Computed values

BaAu6Ge (space group R-3m, rhombohedral)
functional: TM
remark: doubtful: it includes the strain energy of another functional's geometry
ΔHf: -0.17 eV atom⁻¹

fluorite calcium difluoride
functional: TM
atomic volume: 13.5 Å^3/atom
observed: volume 13.58 Å³/atom (diffraction)

corundum-type divanadium trioxide
functional: vdW-DF
magnetization M: 0.79 μB per atom

VCr2Mn(100) (space group I4/mmm, tetragonal), d_slab = 10.0 Å
functional: optB86b-vdW
WF: 4.94 eV

C14 ZrV2, molybdenum incorporated on the vanadium sublattice (site 2 of 2), 1 out of 24
functional: r2SCAN+D3(BJ)
electronic DOS in a window of about ±0.4 eV centered on the Fermi energy: 1.492 states/eV per atom

Ni8AgCu3Sn4 (space group P4/mmm, tetragonal), antimony incorporated on the tin sublattice (next to 4 Ag, 2 Cu and 8 Ni), 1 out of 8
functional: hybrid DFT (HSE06)
electronic DOS in a window of about ±0.4 eV centered on the Fermi energy: 0.352 states/eV per atom

Ta4CN3 (space group P-6m2), O substituting for N (site 1 of 2), 1 in 12
functional: BLYP
electronic DOS in a window of about ±0.4 eV centered on the Fermi energy: 0.295 states/eV per atom

MgAgSn (space group I4/mmm), neutral B interstitial, 30-atom cell
functional: DFT (r2SCAN)
electronic DOS in a window of about ±0.4 eV centered on the Fermi energy: 0.343 states/eV per atom

Sc4SbS4 (space group C2/m)
functional: PET-OMat-S (machine-learned potential)
atomic volume: 21.9 Å^3/atom

RhGaSe3, zinc incorporated on the gallium sublattice in a sheet, 1 out of 4
functional: HSE12s
remark: doubtful
WF: 6.25 eV

Ge3Si2 (space group I41/amd, tetragonal), neutral hydrogen interstitial, 30-atom host supercell, Si-rich regime
functional: PET-OMAD-S (machine-learned potential)
formation enthalpy: 1.19 eV

Ba4PbAt4, thin (001)-oriented layer, slab thickness of about 11 Å, indexed in the ordered cell, At atoms nearest the surface replaced with Cl
functional: hybrid DFT (HSE06)
CBM depth below vacuum: 1.68 eV

Sn2Ge3 (space group Cm, monoclinic)
functional: WC
electronic DOS in a window of about ±0.4 eV centered on the Fermi energy: 0.090 states/eV per atom

FeRhS4(010) (space group P21/c, monoclinic), d_slab = 11.0 Å
functional: DFT (r2SCAN)
ionization potential: 4.96 eV

Ag12InSn2 (space group I4/m)
functional: PET-OMat-S (machine-learned potential)
modulus of rigidity (Hill average): 16.10 GPa
VRH Young's modulus: 45.22 GPa
elastic constant C11: 94.82 GPa
elastic constant C12: 64.77 GPa
elastic constant C13: 76.40 GPa
elastic constant C33: 88.06 GPa

NbWMo2C2 (space group P21, monoclinic)
functional: optB88-vdW
electronic DOS in a window of about ±0.4 eV centered on the Fermi energy: 0.506 states/eV per atom

Hf4GeSi (space group P4/mcc), (101) surface, 8.1 Å film
functional: PET-OMat-S (machine-learned potential)
γ_surf: 2.00 J/m²

CrMn2Si (space group Fm-3m, cubic), cobalt incorporated on the manganese sublattice, 1 out of 16
functional: DFT (LDA)
remark: doubtful: it includes the strain energy of another functional's geometry
ΔE_sub: -0.16 eV

Ca2FeIrO6 (space group C2/m, monoclinic), neutral oxygen-site vacancy (3-fold site), relative to the pure elements, supercell of 40 atoms
functional: DFT (r2SCAN)
remark: not the ground state; doubtful
formation enthalpy: 3.22 eV

LiMnIrO6(11-20) (space group P312, trigonal), d_slab = 5.0 Å
functional: DFT (r2SCAN)
γ_surf: 0.80 J/m²

ScCr6Ge6(10-11) (space group P6/mmm, hexagonal), d_slab = 3.8 Å
functional: HISS
WF: 4.78 eV

K2BaPtO4 (space group I-4m2, tetragonal), bismuth incorporated on the platinum sublattice, 1 out of 4
functional: DFT (r2SCAN)
remark: doubtful: two programs disagree under PBEsol
ΔE_sub: -0.06 eV

VNi5 (space group C2/m), (110) surface, 6.3 Å film
functional: HISS
electronic DOS in a window of about ±0.2 eV centered on the Fermi energy: 0.378 states/eV per atom

W2SeTe3 (space group Cm, monoclinic), nanosheet, layer count 2
functional: r2SCAN+SOC
calculated lowest direct band-gap energy E_dir: 0.708 eV